DFT results

orthorhombic-I ZrO2 (space group Pbca); r²SCAN; net moment: 0.00 μB/atom
tetragonal PaTa<sub>2</sub>B<sub>3</sub>O<sub>12</sub> (space group I4<sub>1</sub>/amd, #141); r²SCAN; volume: 9.6 Å³/atom
trigonal Sc<sub>3</sub>AsSeS (space group P3m1, #156); r²SCAN+rVV10; shear modulus: 58 GPa; Young's modulus: 144 GPa
SnSe2 (space group R-3m); r²SCAN+rVV10; shear modulus: 18 GPa; Young's modulus: 46 GPa
hexagonal VCoB (space group P-62m, #189); GGA-PBEsol (remark: the magnetic order is undecided); largest atomic moment: 0.44 μB; magnetisation: 0.30 T; size of the spin polarisation at Fermi level: 5 %; lead of parallel spins over the best other order: 2 meV per magnetic atom
monoclinic VTe<sub>2</sub> (space group C2/m, #12); r²SCAN+rVV10; volume: 26.0 Å³/atom; vs experiment: volume = 24.47 Å³/atom (diffraction)
orthorhombic Pt<sub>3</sub>Cu<sub>2</sub>In<sub>3</sub> (100) (space group Cmcm, #63); r²SCAN; work function: 4.57 eV
tetragonal CoNi<sub>3</sub>Be<sub>5</sub> (space group I4mm, #107); GGA-PBEsol; resistivity at 300 K of a square wire 8 nm wide: 23.9 μΩ cm
orthorhombic AgZn<sub>2</sub>O(BO<sub>3</sub>) (space group Pbca, #61); HSE; calculated band gap: 2.07 eV
rhombohedral Cu<sub>4</sub>Co<sub>3</sub>AlO<sub>8</sub> (space group R-3m, #166); r²SCAN+U; volume: 9.9 Å³/atom
BeAlB (space group F-43m), temperature: 300, grain: 1; r²SCAN; share of the heat-carrying phonons' scattering that is by four-phonon collisions at 300 K by the Boltzmann equation in r2SCAN: 5.3 %; free path beyond which half of the heat is carried at 300 K by the Boltzmann equation in r2SCAN: 77.5 nm
tetragonal Zn<sub>3</sub>Se<sub>2</sub>Cl<sub>2</sub> (space group P-4m2, #115); DD-RSH-CAM with spin-orbit coupling; calculated band gap: 4.32 eV
monoclinic Rb<sub>3</sub>Ba<sub>2</sub>W<sub>2</sub>O<sub>8</sub>(AsO<sub>4</sub>) (space group P2<sub>1</sub>/m, #11); r²SCAN0 (remark: without LO-TO splitting); top optical phonon: 990 cm-1
trigonal Mg<sub>6</sub>As<sub>3</sub>P (space group P-3m1, #164), temperature: 900, bands: hse06, carriers: electrons, doping: 19; AMSET without the carriers' screening of phonons (r²SCAN's bands fitted to HSE06's, with spin-orbit coupling); Seebeck coefficient with 10¹⁹ electrons per cm³ at 900 K by AMSET: -464 μV/K; peak power factor with electrons at 900 K by AMSET: 36.6 μW/(cm K²); peak power factor with electrons at 900 K by AMSET along the best axis: 42.4 μW/(cm K²); ratio of the best axis's peak power factor with electrons at 900 K by AMSET to the worst axis's at that doping: 1.7; peak figure of merit with electrons at 900 K for an assumed lattice: 1.43
triclinic Y<sub>2</sub>Zr<sub>2</sub>O<sub>7</sub> (space group P-1, #2); r²SCAN; electronic permittivity by r2SCAN: 4.26
rhombohedral Mg<sub>3</sub>Al<sub>4</sub>C<sub>4</sub>Se (space group R-3m, #166); HSE; calculated band gap: 1.55 eV